How well do first-principles methods describe KAlF4 (P21/m)?

Volume. In the lab it is 13.58 Å³/atom (diffraction). Calculations give 13.61 Å³/atom with r²SCAN and 13.33 Å³/atom with r²SCAN+rVV10.